DFT results

| Compound | Space group | Case | Method | Remark | Result | expt. |
|---|---|---|---|---|---|---|
| orthorhombic Sr2ZnAs2 | Pmmn, #59 | - | r²SCAN+rVV10 | - | lowest optical vibration at Γ 63 cm⁻¹; highest vibration at Γ, with the longitudinal shift 257 cm⁻¹ | - |
| monoclinic ThTe2I2 | C2/m, #12 | - | r²SCAN+D4 | - | density 6.00 g/cm³; energy above competing phases -14 meV/atom | - |
| cubic TiO2 | Fd-3m, #227 | - | r2SCAN | - | density 3.63 g/cm³; energy above competing phases 198 meV/atom; cohesive energy 6.58 eV/atom | TiO2 (phase not stated): cohesive energy = 1913 kJ/mol (enthalpy of atomisation at 298.15 K); TiO2 (rutile, P42/mnm): density = 4.2 g/cm³ |
| Rb2(NO2)Cl | Cm | - | the Bethe-Salpeter equation (on r²SCAN's bands) | - | splitting between the lowest singlet and triplet excitons 1093.8 meV; binding energy of the lowest singlet exciton by the Bethe-Salpeter equation 4.692 eV | - |
| orthorhombic LaSi2P6 | Cmc2_1, #36 | - | r²SCAN+rVV10 with independent particles and HSE06's gap, at long wavelengths | - | long-wave birefringence by independent particles 0.165; long-wave refractive index by independent particles 3.30 | - |
| orthorhombic KNaCl2 | Imma, #74 | - | HSE06 | - | computed least direct gap 6.35 eV | - |
| Na2FeAgAs2 | P-4m2 | - | r2SCAN | or more | hole mass in the heaviest direction 50 mₑ | - |
| CsCl-type ScPt | - | - | PBE | - | density 11.06 g/cm³; cohesive energy 6.05 eV/atom; states at Fermi level 0.63 per eV per atom | - |
| Ni2CuCdN | P4/mmm | - | PBEsol | - | logarithmic mean energy of the phonons that couple 18.5 meV; product of λ and the phonons' mean square energy 127 meV² | - |
| CsCu5S3 | Pmma | - | r2SCAN | - | formation energy -0.48 eV per atom | - |
| tetragonal Hg2SnSe4 | P-42m, #111 | - | HSE06 | - | computed least direct gap 1.08 eV; density 6.65 g/cm³ | Hg2SnSe4 (thiogallate (defect chalcopyrite), I-4): density = 7.03 g/cm³ (directly measured density) |
| tetragonal BaAgO2 | P4/mmm, #123 | - | PBEsol | - | formation energy -1.51 eV per atom | - |
| cubic perovskite NaMgH3 | - | - | HSE06 | - | computed band gap 3.78 eV | - |
| CsAlGeSe4 | I-4 | - | HSE06 | - | computed least direct gap 3.21 eV | - |
| ThMoB4 | Cmmm | - | r2SCAN | - | volume 11.4 Å³ per atom | volume = 11.35 Å³/atom (diffraction) |
| Pd4Al5Si3 | P-43m | wavelength: 585, thickness: 10 | PBEsol, from the optical spectrum | - | plasma energy of the free electrons 6.16 eV | - |